Crystal; Symmetry; Case; Functional; Remark; Result; measured
Cu2HgPbS3Se; Cm, #8; -; vdW-DF2; -; near-Fermi-level density of states (DOS, window half-width ≈ 0.2 eV) 0.528 states/eV per atom; -
Co3Ge4La2Ru; P-4m2, #115; -; r²SCAN; -; "a-axis lattice constant 4.167 Å; c-axis length 10.15 Å; density ρ 7.975 g/cm3; avg. NN distance r_NN 2.542 Å"; -
ordered Hf0.5Zr0.5O2; Pm, #6; -; GGA-PBEsol; -; "isotropic shear modulus μ (Hill approximation) 93.15 GPa; polycrystalline Young's modulus (Hill) 247.4 GPa; ν_H 0.328; longitudinal sound speed in the polycrystalline material 6.625 km s⁻¹; transverse acoustic velocity v_T in polycrystalline form 3.352 km s⁻¹"; -
V2Se; P4/nmm; +0.8% uniaxial strain along [001]; HSE06+D3(BJ); -; near-Fermi-level density of states (DOS, window half-width ≈ 0.2 eV) 0.460 states/eV per atom; -
Cu8Mg; I4/mmm, #139; -; PET-OMAD-S (machine-learned potential); -; average volume per atom 12.0 Å³ per atom; -
Li6PO5I; F-43m; +1% biaxial strain in the (001) plane; HSE; -; electron effective mass m* 0.51 m_e; -
fcc elemental silver; -; -; GGA-PBEsol; -; average volume per atom 16.6 Å³ per atom; volume 17.05 Å³/atom (293 K, diffraction)
TiMnTe8; P422; -; r2SCAN+rVV10; -; "near-Fermi-level density of states (DOS, window half-width ≈ 0.2 eV) 0.426 states/eV per atom; largest single-site spin moment (m_max) 4.101 μ_B"; -
Co4Ni3; I4/mmm, #139; -; GGA-PBEsol; -; heat of formation 0.13 eV/atom; -
BaO6PbTa2; P4/mmm, #123; +2% biaxial (001) strain at constant perpendicular cell length; MS2; -; near-Fermi-level density of states (DOS, window half-width ≈ 0.2 eV) 0.365 states/eV per atom; -
CoLi2MgN2; R3m, #160; -; GGA-PBEsol; not the ground state; "elastic stiffness constant C33 184.7 GPa; elastic stiffness constant C44 102.0 GPa; largest single-site spin moment (m_max) 1.659 μ_B; ν_H 0.213; longitudinal sound speed in the polycrystalline material 7.676 km s⁻¹; transverse acoustic velocity v_T in polycrystalline form 4.634 km s⁻¹"; -
BaCu2MgP2; P-3m1, #164; -; HSEsol; -; near-Fermi-level density of states (DOS, window half-width ≈ 0.2 eV) 0.032 states/eV per atom; -
MoO8Ta2; Cmm2, #35; at 15 gigapascals; r²SCAN; -; "longest Mo–neighbour distance in the first coordination sphere 1.870 Å; volume change -6.034 %"; -
CuInSTe; R3m, #160; -; TASK; doubtful; Fermi-surface average of v_F 3.334 10⁵ m/s; -
Au2Pd3Ti; Cmmm, #65; -; GGA-PBEsol; -; bulk modulus B 193 GPa; -
AsCa; P-62m, #189; uniaxially strained by +0.5% along [0001]; GGA-PBEsol; -; average volume per atom 25.7 Å³ per atom; unstrained AsCa (P-62m): volume 26.39 Å³/atom (diffraction)
C2H6Hg; P21/c; at 0.5 GPa; r2SCAN+D3(BJ); -; average volume per atom 10.1 Å³ per atom; -
Pt2S8SnW; C2/m, #12; -; PET-OMat-S (machine-learned potential); without LO-TO splitting; highest phonon wavenumber at q = 0 (without LO–TO splitting) 332 cm⁻¹; -
FeCu2; P21/m; +4.5% shear strain between [100] and [010]; MACE-MPA-0 (machine-learned potential); not the ground state; "strain energy E_s 6.786 meV atom⁻¹; τ_shear 4.019 GPa"; -
CoGaLuO4; Cm, #8; at 3 gigapascals; CHGNet 0.3.0 (machine-learned potential); -; average volume per atom 12.0 Å³ per atom; -
ordered Ba0.5Sr0.5Co2C2; I422, #97; -; MACE-MPA-0 (machine-learned potential); -; average volume per atom 16.8 Å³ per atom; -
In2Cu2BiSb; P-4m2; -; HSE; doubtful: it includes the strain energy of another functional's geometry; heat of formation 0.01 eV/atom; -
Zn3SnHg2S6; P1; -2.4% uniaxial strain along [100]; DD-r2SCANH; -; calculated VBM–CBM gap 1.48 eV; -
t-hafnia; -; -; GGA-PBEsol; -; heat of formation -3.64 eV/atom; HfO2 (phase not stated): formation enthalpy -1120 kJ/mol (298 K)